Simulation summary

Task: estimate the DFT-r2SCAN result for fluoroperovskite CsCaF3 (remark: without LO-TO splitting).
Answer: highest zone-center phonon frequency 369 cm-1

Q: What does DFT-r2SCAN give for NaTaO3 in R3m (remark: without LO-TO splitting)?
A: The highest zone-center phonon frequency is 609 cm-1.

Q: What does DFT-r2SCAN give for Na3Ac3Se2S4 in No. 164 (remark: without LO-TO splitting)?
A: The highest zone-center phonon frequency is 255 cm-1.

Task: estimate the DFT-r2SCAN result for elpasolite Rb2NaBiF6 (remark: without LO-TO splitting).
Answer: highest zone-center phonon frequency 481 cm-1

Q: What does DFT-HSE06 give for LiBeAs in No. 129 (remark: without LO-TO splitting)?
A: The highest zone-center phonon frequency is 577 cm-1.

Q: What does DFT-r2SCAN give for MoO3 in No. 7 (remark: without LO-TO splitting)?
A: The highest zone-center phonon frequency is 1022 cm-1.
When MoO3 (orthorhombic alpha, Pnma) is measured, the highest zone-centre phonon is 994 cm⁻¹ (powder, micro-Raman).

Task: estimate the DFT-r2SCAN result for KLiBaZnF6 in F-43m (remark: without LO-TO splitting).
Answer: highest zone-center phonon frequency 477 cm-1

Q: What does DFT-r2SCAN give for Pb2(BO3)F in No. 176 (remark: without LO-TO splitting)?
A: The highest zone-center phonon frequency is 1344 cm-1.

Task: estimate the DFT-r2SCAN result for Li2BAsO4 in No. 9 (remark: without LO-TO splitting).
Answer: highest zone-center phonon frequency 1440 cm-1

Task: estimate the DFT-r2SCAN result for Cs2WO4 in No. 164 (remark: without LO-TO splitting).
Answer: highest zone-center phonon frequency 946 cm-1

Q: What does DFT-r2SCAN give for Ca4Ti3GeO12 in No. 14 (remark: without LO-TO splitting)?
A: The highest zone-center phonon frequency is 822 cm-1.

Task: estimate the DFT-r2SCAN result for cubic RbCdF3 in No. 221 (remark: without LO-TO splitting).
Answer: highest zone-center phonon frequency 421 cm-1

Task: estimate the DFT-HSE06 result for Al2O2(O2) in No. 12 (remark: without LO-TO splitting).
Answer: highest zone-center phonon frequency 1099 cm-1

Q: What does DFT-r2SCAN give for PaSnN3 in No. 161 (remark: without LO-TO splitting)?
A: The highest zone-center phonon frequency is 699 cm-1.

Task: estimate the r²SCAN+rVV10 result for SmSCl in No. 59 (remark: without LO-TO splitting).
Answer: highest zone-center phonon frequency 305 cm-1

Q: What does r²SCAN+rVV10 give for Ca(SCN)2 in No. 12 (remark: without LO-TO splitting)?
A: The highest zone-center phonon frequency is 2093 cm-1.

Q: What does r²SCAN+D4 give for CuAuH2S2 in No. 67 (remark: without LO-TO splitting)?
A: The highest zone-center phonon frequency is 2560 cm-1.

Q: What does r²SCAN+rVV10 give for TlAu3Se2 in No. 164 (remark: without LO-TO splitting)?
A: The highest zone-center phonon frequency is 246 cm-1.

Q: What does DFT-r2SCAN give for Na4Al3Ge3O12Cl sodalite (remark: without LO-TO splitting)?
A: The highest zone-center phonon frequency is 949 cm-1.

Q: What does r²SCAN+rVV10 give for NaWO2N in No. 19 (remark: without LO-TO splitting)?
A: The highest zone-center phonon frequency is 1081 cm-1.

Task: estimate the r²SCAN+rVV10 result for Pb3LaO4Cl in I4mm (remark: without LO-TO splitting).
Answer: highest zone-center phonon frequency 504 cm-1

Q: What does r²SCAN+rVV10 give for V2O5 in No. 12 (remark: without LO-TO splitting)?
A: The highest zone-center phonon frequency is 1035 cm-1.
Measurements on V2O5 (Pmmn) find a highest zone-centre phonon of 992 cm⁻¹ (Raman spectroscopy).

Q: What does DFT-HSE06 give for NaAgF4 in No. 140 (remark: without LO-TO splitting)?
A: The highest zone-center phonon frequency is 593 cm-1.

Task: estimate the r²SCAN+rVV10 result for KTl2BiCl6 in No. 148 (remark: without LO-TO splitting).
Answer: highest zone-center phonon frequency 263 cm-1